DFT-LDA run on SnPtS2Se2 in P2/m, sheet, 1 layer finished: valence band maximum below the vacuum level = 6.12 eV
DFT (PBE) run on ordered Si0.125Ge0.875 in P-43m finished: average volume per atom = 23.3 Å³ per atom
rev-vdW-DF2 run on NiTe2 in C2/m, biaxially strained by -0.75% in the (10-10) plane finished: density of electronic states g(E) within roughly 0.4 eV on either side of the Fermi level = 0.529 states/eV per atom
HSE06@PBE run on monoclinic ZrLi2O3 finished: computed VBM–CBM gap = 5.84 eV; vs observed: smallest direct gap = 5.5 eV (powder, UV-vis diffuse reflectance)
DFT (PBE) run on ordered Zr0.5Ti0.5O2 in P21, (001)-oriented surface, slab thickness = 15.4 Å finished: surface formation energy = 2.09 J m-2
r²SCAN+rVV10 run on Mo2WNb in Cmm2, (010)-oriented surface, slab thickness = 6.8 Å finished: work function Φ = 4.85 eV
rVV10 run on Si2CGe in P3m1, substitutional B on the C site (B(C)), site fraction 1/9 (remark: doubtful: it includes the strain energy of another functional's geometry) finished: substitution energy E_sub = -1.63 eV
r2SCAN meta-GGA run on ordered Cd0.2Zn0.8S0.2Se0.8 in Cm, neutral Zn vacancy defect (Vac(Zn)) (site 2 of 4), 30-atom cell, chemical potentials of the pure elements (remark: doubtful: it includes the strain energy of another functional's geometry) finished: formation energy E_f = 3.63 eV
DFT (PBE) run on ordered Cd0.375Mg0.5Zn0.125S0.625Se0.375 in Cm finished: hole effective mass (harmonic mean over directions) = 0.575 mₑ, excess enthalpy over a mechanical mixture of Cm Cd3Zn5S5Se3 and Cm Cd3Mg5S5Se3 = -0.723 meV per atom
DFT-LDA run on PtWS3Te in P3m1 finished: density of electronic states g(E) within roughly 0.4 eV on either side of the Fermi level = 0.452 states/eV per atom
DFT (PBEsol) run on bismuthinite (Bi2S3) finished: formation energy per atom = -0.41 eV/atom; vs observed: formation enthalpy = -143.1 kJ/mol, or -0.2966 eV/atom (orthorhombic, 298 K)
AM05 run on CdZnO2 in P3m1 (remark: doubtful: so small a gap may close between the k-points) finished: computed VBM–CBM gap = 0.05 eV
DFT (PBEsol) run on Sn4PbSe5 in I4/mmm finished: lattice constant a = 4.221 angstrom, length of lattice vector c = 29.92 angstrom, mass per unit volume = 6.708 g/cm3, average nearest-neighbor distance ⟨dNN⟩ = 2.965 angstrom, shortest nearest-neighbor distance = 2.951 angstrom
DFT (PBE) run on RuBiO3 in R3c finished: lattice constant a = 5.796 angstrom, length of lattice vector c = 12.73 angstrom, mass per unit volume = 9.631 g/cm3, average nearest-neighbor distance ⟨dNN⟩ = 2.129 angstrom, mean Ru–neighbor distance (6 nearest neighbors) = 2.073 angstrom
DFT (PBEsol) run on ordered Cd0.4Zn0.6S0.6Se0.4 in R3m, (11-20)-oriented surface, slab thickness = 8.0 Å finished: conduction band minimum below the vacuum level = 4.01 eV
DFT (PBE) run on ordered In0.75Al0.25Sb0.25P0.75 in Pmm2 finished: excess enthalpy over a mechanical mixture of Pmm2 In3AlP4 and Pmm2 In3AlSb4 = 38.02 meV per atom
DFT (PBE) run on Fe2LaBaO6 in Fm-3m finished: density of electronic states g(E) within roughly 0.4 eV on either side of the Fermi level = 0.328 states/eV per atom, spin polarization near the Fermi level = -45.78 %, largest local magnetic moment (spin contribution) = 2.678 μ_B
DFT (PBE) run on B2 AlCo in Pm-3m finished: density of electronic states g(E) within roughly 0.2 eV on either side of the Fermi level = 0.409 states/eV per atom, average vF = 2.914 10⁵ m/s
DFT-LDA run on Ni2Au in C2/m (remark: doubtful: it includes the strain energy of another functional's geometry) finished: formation energy per atom = 0.25 eV/atom
HSEsol run on NiPO3 in C2/m, sheet, 2 layers (remark: not the ground state) finished: largest local magnetic moment (spin contribution) = 1.715 μ_B
DFT (PBEsol) run on CdCl2-type NiI2, sheet, N = 2 layers (remark: not the ground state) finished: valence band maximum below the vacuum level = 5.12 eV
GFN1-xTB (tight binding) run on AgCu3Br4 in P-43m finished: longitudinal sound speed in the polycrystalline material = 3.481 km/s, polycrystalline transverse sound velocity = 1.356 km/s, elastic Debye temperature θD = 154.3 K
r²SCAN+rVV10 run on rutile IrO2, substitutional Fe on the Ir site (Fe(Ir)), site fraction 1/8 finished: density of electronic states g(E) within roughly 0.4 eV on either side of the Fermi level = 0.451 states/eV per atom, spin polarization near the Fermi level = -0.89 %, net spin magnetic moment per cell = 1.056 μ_B, largest local magnetic moment (spin contribution) = 1.300 μ_B
PBE+D3(BJ) run on zinc-blende InP in F-43m, (110) surface, 10.5 Å film finished: conduction band minimum below the vacuum level = 4.14 eV; vs observed: electron affinity = 4.38 eV (single crystal, (110) face, photoelectric threshold minus gap)
r2SCAN meta-GGA run on HfSnGe2O8 in I-4, Ga substituting for Ge (site 1 of 2), 1 in 8 (remark: doubtful: it includes the strain energy of another functional's geometry) finished: substitution energy E_sub = 1.57 eV
PET-OMat-S (machine-learned potential) run on Sc5InN6 in Cmmm, neutral Sc vacancy (site 3 of 3), 24-atom cell, from the pure elements finished: formation energy E_f = 8.88 eV
DFT (PBE) run on antifluorite Rb2Se, (111)-oriented surface, slab thickness = 13.8 Å finished: surface formation energy = 0.14 J m-2
DFT-LDA run on InGa2AsSb2 in P3m1, Sn substituting for Ga (next to 3 As and 1 Sb), 1 in 8 (remark: doubtful: it includes the strain energy of another functional's geometry) finished: substitution energy E_sub = 0.56 eV
DFT (PBEsol) run on ordered MgS0.5Te0.5 in P3m1, (11-20)-oriented surface, slab thickness = 4.3 Å finished: computed VBM–CBM gap = 2.60 eV
DFT-LDA run on SnTe in R-3m, sheet, 2 layers finished: computed VBM–CBM gap = 0.21 eV; vs observed: SnTe (ferroelectric distorted rock salt, 1 unit cell thick, Fm-3m): band gap = 1.5 eV (few layers, film, 0.63 nm, (001) face, 4.7 K, scanning tunneling spectroscopy)
DFT (PBE) run on inverse spinel Zn2SnO4 in Imma finished: lattice constant a = 6.095 angstrom, length of lattice vector b = 6.325 angstrom, length of lattice vector c = 8.813 angstrom
DFT (PBE) run on Sn6CuAu5 in P-3m1 (remark: doubtful) finished: density of electronic states g(E) within roughly 0.4 eV on either side of the Fermi level = 0.322 states/eV per atom